Calculated properties

r²SCAN, of the electrons alone, at long wavelengths predicts that As1 Rh1 Te1 (P213) has a refractive index of 4.692 and a birefringence of 0.000.
Boltzmann equation in PET-MAD, on a structure that the potential relaxed and DFT didn't predicts that Tl2Cu2Sn3Se8 (C2/m) (temperature: 300) has a mean lattice thermal conductivity at 300 K by the Boltzmann equation in a learned potential of 0.76 W/(m K), a lattice thermal conductivity in its best direction at 300 K by the Boltzmann equation in a learned potential of 1.12 W/(m K), a lattice thermal conductivity in its worst direction at 300 K by the Boltzmann equation in a learned potential of 0.26 W/(m K), a ratio of the best direction's lattice thermal conductivity to the worst's at 300 K by the Boltzmann equation in a learned potential of 4.34, a mean lattice thermal conductivity with one isotope of each element at 300 K by the Boltzmann equation in a learned potential of 0.77 W/(m K) and a mean width of the phonons, as a share of their frequency, at 300 K by the Boltzmann equation in a learned potential of 3.3 %.
r²SCAN with spin-orbit coupling gives Bi2Cu2HgS5 (R3m) a band gap with spin-orbit coupling in r2SCAN of 0.11 eV.
a learned potential, which relaxed it where DFT didn't predicts that Co2 Ge1 Mg5 (I4/mcm) has a volume, as a learned potential alone relaxes it of 18.02 Å³ per atom, a formation energy, as a learned potential alone relaxes it of 0.017 eV per atom and an energy above rivals, as a learned potential alone relaxes it of 145 meV per atom.
r²SCAN gives Lu3 Sb2 Sc1 (P-4m2) a phonon-limited resistivity at 300 K along the best direction in r2SCAN of 31.74 μΩ cm, a ratio of the highest to the lowest resistivity by direction in r2SCAN of 4.61, a phonon-limited resistivity at 77 K by Ziman's formula in r2SCAN of 7.96 μΩ cm, a rise of the phonon-limited resistivity with temperature at 300 K in r2SCAN of 0.352 % per K, a Drude lifetime of the electrons at 300 K in r2SCAN of 11.4 fs and a plasma energy in r2SCAN of 3.17 eV.
optB86b-vdW predicts that As1 Ca1 Li1 (Pnma) has a net magnetic moment of 0.0 μB/atom.
r²SCAN+D4 predicts that grumiplucite (Bi2HgS4) has a theoretical band gap of 1.4 eV. Experiment gives it a band gap of 1.41 eV (powder, diffuse reflectance).
DD-r²SCANH with spin-orbit coupling gives LiRhO2 (Fd-3m) a theoretical band gap of 3.5 eV.